Q: What does r2SCAN+rVV10 give for Ca₃SnTe₄ in I4/mmm, tetragonal?
A: The volume is 32.1 Å³ per atom.

Task: estimate the r2SCAN+rVV10 result for B₃ON₂F in Pnma, orthorhombic.
Answer: volume 9.4 Å³ per atom

Q: What does r²SCAN give for CrRu₁₁AlGe₁₁ in P3, trigonal?
A: The volume is 14.2 Å³ per atom.

Q: What does r²SCAN give for Ni₃GeSe₂ in P6₃/mmc, hexagonal?
A: The volume is 16.6 Å³ per atom.

Task: estimate the r²SCAN result for Zr4SiC2N3 in P3m1.
Answer: volume 12.1 Å³ per atom

Task: estimate the r²SCAN result for Na26GaNb7O32 in P1.
Answer: volume 12.1 Å³ per atom

Task: estimate the r2SCAN+U+rVV10 result for Ni₃Mo₄O₁₅ in P1̄, triclinic.
Answer: volume 11.7 Å³ per atom

Task: estimate the r²SCAN result for Mn4VN5 in I4/m.
Answer: volume 9.2 Å³ per atom

Q: What does r²SCAN give for TiNbTc in P3m1, trigonal?
A: The volume is 16.1 Å³ per atom.

Q: What does r2SCAN+rVV10 give for BaHfSbP in P4/nmm, tetragonal?
A: The volume is 30.8 Å³ per atom.

Experimentally, LiTiO(PO4) (Pnma) has a volume of 10.67 Å³/atom (diffraction).
Q: What does r2SCAN+U give for orthorhombic LiTiO(PO₄)?
A: The volume is 10.7 Å³ per atom.

Task: estimate the r²SCAN result for Y₃BiS₆ in Ia3̄, cubic.
Answer: volume 26.2 Å³ per atom

Task: estimate the r2SCAN+rVV10 result for CsZr₂Ti₄GaSi₉Te₂ in P4̄m2, tetragonal.
Answer: volume 18.0 Å³ per atom

Q: What does r2SCAN+rVV10 give for KTeO3 in Fm-3m?
A: The volume is 13.4 Å³ per atom.

As measured, TeO3 (R-3c) has a volume of 11.35 Å³/atom (diffraction).
Task: estimate the r2SCAN+rVV10 result for TeO₃ in Im3̄, cubic.
Answer: volume 11.9 Å³ per atom

Task: estimate the r²SCAN result for La47Ni15ZnC in P1 (no spin).
Answer: volume 29.8 Å³ per atom

Task: estimate the HSE06 result for LuPaO₄ in P4₂/mmc, tetragonal.
Answer: volume 12.5 Å³ per atom

Experiment gives Na2S·5H2O (Cmcm) a volume of 9.79 Å³/atom (diffraction).
Q: What does r²SCAN give for Na₂S·5H₂O in Cmcm, orthorhombic?
A: The volume is 9.6 Å³ per atom.

Task: estimate the r²SCAN result for Mn₃Fe₂Si₃ in P6₃/mcm, hexagonal.
Answer: volume 12.2 Å³ per atom

Task: estimate the r²SCAN result for TiCrC₂ in R3̄m, rhombohedral.
Answer: volume 9.4 Å³ per atom

Task: estimate the r²SCAN result for BeZnGa₂As₂Te₂ in P222₁, orthorhombic.
Answer: volume 24.1 Å³ per atom

Experiment gives AuSn4 (Aea2) a volume of 24.84 Å³/atom (diffraction).
Task: estimate the r2SCAN+rVV10 result for eta-AuSn₄ in Ccce, orthorhombic.
Answer: volume 25.0 Å³ per atom

Q: What does r²SCAN give for ZrZn3Al2 in P4/mmm?
A: The volume is 15.9 Å³ per atom.

Task: estimate the HSE06 result for Cu₂ThUN₂Se₂ in Pmma, orthorhombic.
Answer: volume 17.7 Å³ per atom